Computed values

DFT (PBE) gives ordered Mg0.25Cd0.25Zn0.5O [No. 38] (ε_[010] = +1.5%, uniaxial) a longest Cd–neighbour distance in the first coordination sphere of 2.255 Å and a ⟨ε⊥⟩ of -0.426 %. B3PW91 predicts that Ge5Si3 [R3m] (+0.75% uniaxial strain along [0001]) has a calculated Eg^dir of 1.816 eV. PET-MAD-S 1.6 (machine-learned potential) gives NbSiC2 [P3m1] a lowest Γ-point phonon frequency excluding acoustic modes (imaginary reported as negative) of 179.3 cm⁻¹. DFT (r2SCAN) gives AlB2-type ZrB2 (remark: without LO-TO splitting) a top zone-centre optical mode of 772 cm⁻¹. GW (G₀W₀@PBE) gives KScTi2O6 [No. 225] a calculated Eg of 2.38 eV. PET-OMat-S (machine-learned potential) predicts that In4Ga2NAs5 [No. 5] has a lowest Γ-point phonon frequency excluding acoustic modes (imaginary reported as negative) of 43.96 cm⁻¹. vdW-DF-cx gives MnCo6 [No. 63] (remark: doubtful: it includes the strain energy of another functional's geometry) a formation energy of 0.23 eV/atom. DFT (PBEsol) gives ordered K0.5Li0.5TaO3 [No. 155] (at 2 GPa) an a-axis lattice constant of 5.458 Å, a cell length c of 13.70 Å, a D_calc of 7.104 g/cm^3, an average nearest-neighbour interatomic distance of 2.059 Å, a minimum first-shell coordination distance d_min of Ta of 1.965 Å and a longest Ta–neighbour distance in the first coordination sphere of 1.995 Å. DFT (LDA) gives Pb3SSe2 [No. 164] (remark: doubtful: the gap is so narrow that the bands may be crossed or inverted) a calculated Eg of 0.14 eV. DFT (PBEsol) gives HfSn3O8 [No. 47] a longest O–neighbour distance in the first coordination sphere of 2.213 Å. DFT (PBEsol) gives WS3 [No. 221] ((001) biaxial strain, ε = +3%) a direction-averaged in-plane stress σip (positive for tension) of 6.309 GPa. Experiment gives unstrained NaFeO2 (R-3m) a saturation moment per atom of 1.25 μB (in a saturating field, pulsed-field magnetization to 25 T). WC+U predicts that NaFeO2 [No. 12] (+1% (100) biaxial strain, out-of-plane dimension fixed) has a net spin moment of 0.00 μ_B/atom. DFT (r2SCAN) gives SnSi5 [P3m1] (+2.4% shear strain between [0001] and [11-20]) an average nearest-neighbour interatomic distance of 2.384 Å, a minimum first-shell coordination distance d_min of Sn of 2.501 Å and a longest Sn–neighbour distance in the first coordination sphere of 2.597 Å. PBE+D3(BJ) gives I-AuBr ((110) biaxial strain, ε = +1%) an out-of-plane strain ε⊥ for the (110) orientation of -1.727 %. When Ba0.5Sr0.5TiO3 (alloy, Pm-3m) is measured, the smallest direct gap is 3.96 eV (film, optical transmittance). GW (G₀W₀@PBE) gives ordered Ba0.5Sr0.5TiO3 [No. 38] a calculated Eg^dir of 3.533 eV. MACE-MPA-0 (machine-learned potential) predicts that Y3LuSi6N8O6 [No. 8] has a lowest Γ-point phonon frequency excluding acoustic modes (imaginary reported as negative) of 64.04 cm⁻¹.